Computed values

[r²SCAN] orthorhombic WIrB in Pnma: net magnetic moment μ = 0.00 μB per atom
[LDA] low quartz (SiO2): calculated lowest direct bandgap = 6.11 eV; vs measured: SiO2 (P42/mnm): optical gap = 8.75 eV (single crystal, 290 K, optical absorption threshold)
[r²SCAN] hexagonal CaIr3B2 in P6/mmm: heat of formation = -0.65 eV per atom
[r2SCAN+rVV10] Tl2SrO4 in Fd-3m: heat of formation = -1.48 eV per atom
[r²SCAN] TiMoSi in P-62m: density = 6.34 g/cm³, E_hull (compound itself excluded from the hull) = 56 meV atom⁻¹, E_coh per atom = 5.59 eV per atom, total density of states (TDOS) at E_F = 0.91 per eV per atom
[r2SCAN+rVV10] trigonal LuCuTe2 in P3m1: heat of formation = -0.96 eV per atom
[r²SCAN] brownmillerite (Ca2FeAlO5): net magnetic moment μ = 0.00 μB per atom
[r2SCAN+rVV10] red bronze KMo3O9: shear modulus = 38 GPa, modulus of elasticity in tension = 94 GPa